Simulation summary

With PET-MAD-S 1.6 (machine-learned potential), we obtain for MgSnGe2N4 [#8] a lowest optical phonon at the zone centre (negative if imaginary) of -108.0 cm⁻¹.
With PET-OMAD-S (machine-learned potential), we obtain for In7AlAs8 [Pmm2] (+1.5% biaxial strain in the (001) plane) a volume of 27.9 Å³/atom.
Calculations on Au3Ag2In2Sn3 [#6] (at 3 GPa) with WC yield a calculated band gap of 0.00 eV.
With PBE, we obtain for KLaTi2O6 [#38] (remark: doubtful) a hole mass (harmonic mean over directions) of 1.281 m_e.
Measurements on InSe (phase not stated) find an electron mass of 0.143 m_e. Calculations on monoclinic indium(II) selenide [#12] with PBEsol+D3 yield an electron effective mass of 0.19 m_e.
With PW91, we obtain for HfZrN2 [P4/mmm] (+1.6% biaxial strain in the (001) plane, other dimensions held) a density of states within about 0.2 eV of the Fermi level of 0.333 states/eV per atom, a mean Fermi velocity of 9.524 10⁵ m/s, an energy relative to the unstrained cell of 11.34 meV/atom and a mean in-plane stress, positive in tension of 9.390 GPa.
In the lab, unstrained NiO (rhombohedral, R-3m) shows an ordered moment of 2 μB (for Ni, neutron diffraction). With LDA, we obtain for NiO (nickelous oxide) [#166] (+1.2% uniaxial strain along [0001]) a largest spin moment on one atom of 1.162 μB.
Experimentally, unstrained GdRu2Ge2 (CeAl2Ga2 type, I4/mmm) has a = 4.231, c = 9.895 Å. Calculations on GdRu2Ge2 [#139] (-1% biaxial strain in the (001) plane) with PBEsol yield a lattice constant a of 4.170 Å, a lattice constant c of 9.957 Å, a density of 9.681 g/cm³, a mean distance to the nearest neighbour of 2.572 Å, a shortest distance from Gd to its first shell of neighbours of 3.213 Å and a longest distance from Gd to its first shell of neighbours of 3.702 Å.
When SiO2 (P3221) is measured, the volume is 12.57 Å³/atom (diffraction). Calculations on SiO2 (silicon(IV) oxide) [#119] with BKS (force field) yield a volume of 21.6 Å³/atom.
Calculations on BaMnO3 (barium manganese trioxide) [#160] (+3% biaxial strain in the (0001) plane) with optB88-vdW (remark: doubtful) yield an electron effective mass of 3.49 m_e.
Calculations on MnGa [#198] with PBEsol yield a spin polarisation near the Fermi level of -25.31 % and a largest spin moment on one atom of 2.113 μB.
Calculations on Zr2W3Ti3Si8 [Pmm2] with PBE yield a calculated band gap of 0.00 eV.
Calculations on Ta2Al3C4 [#194] (at 5 GPa) with r2SCAN yield a volume of 10.9 Å³/atom.
Calculations on Mg2TiGeO6 [#146] with LDA yield a formation energy of -2.95 eV/atom.
With PET-MAD-S 1.6 (machine-learned potential), we obtain for WTiO4 [Cmmm] (remark: without LO-TO splitting) a highest zone-center phonon of 695 cm-1.
Calculations on TaNb2WRu2 [#99] (+0.75% biaxial strain in the (110) plane) with r2SCAN yield a strain normal to the (110) plane of -0.774 %.